ThGeO4 [I41/a]; hybrid DFT (HSE06); theoretical E_gap: 6.12 eV
WOSCl [C2/m]; r²SCAN+rVV10; ΔEf: -1.45 eV atom⁻¹
K2Zr2CBi2 [I4/mmm]; DFT (r2SCAN); density: 5.84 g/cc; formation energy with respect to competing phases: 121 meV atom⁻¹; cohesive energy Ec: 4.14 eV atom⁻¹; DOS at EF: 0.22 per eV per atom
La6SnSb [Fm-3m], element: La; DFT (PBE); principal component of the electric field gradient at the lanthanum nucleus: 10.31 10²¹ V/m²; EFG asymmetry parameter η at La: 0.38; ¹³⁹La quadrupolar coupling constant: 51.33 MHz; frequency of the ¹³⁹La ±5/2 ↔ ±7/2 NQR transition: 10.84 MHz
BaS [Cmcm]; DFT (r2SCAN); mean atomic volume: 30.8 Å3/atom; vs lab value: BaS (Fm-3m): volume 32.58 Å³/atom (diffraction)
Y3Sc2Ge3 [P6_3/mcm]; DFT (PBE); signed spin polarisation of the current (majority +, minority −): 0.0 %
LaN [R3m]; r²SCAN+rVV10; theoretical lowest direct bandgap: 0.94 eV
RbOH [Cmc21]; DD-r²SCANH with spin-orbit coupling; theoretical E_gap: 7.85 eV
LiI2 [P4_2/mnm]; DFT (LDA); TDDFT absorption depth at 30.4 nm: 539.0 nm; TDDFT absorption depth at 58.4 nm: 26.1 nm; 30.4 nm reflectivity calculated with time-dependent DFT: 0.03 %; 58.4 nm reflectivity calculated with time-dependent DFT: 3.4 %; 1/e absorption depth at 30.4 nm normalised to that at 58.4 nm: 20.6
elpasolite K2LiScF6; DFT (r2SCAN); mean atomic volume: 13.4 Å3/atom
PbSb2S4 [R-3m]; hybrid DFT (HSE06); theoretical E_gap: 0.87 eV; vs lab value: PbSb2S4 (zinkenite, orthorhombic): band gap 1.38 eV (77 K, photoconductivity spectra)
Sr2In [P63/mmc]; DFT (r2SCAN); largest site-resolved magnetic moment: 0.17 μB; magnetization: 0.08 T; unsigned degree of spin polarisation at EF: 28 %; FM stabilisation energy against the most favourable competing order: 9 meV per magnetic atom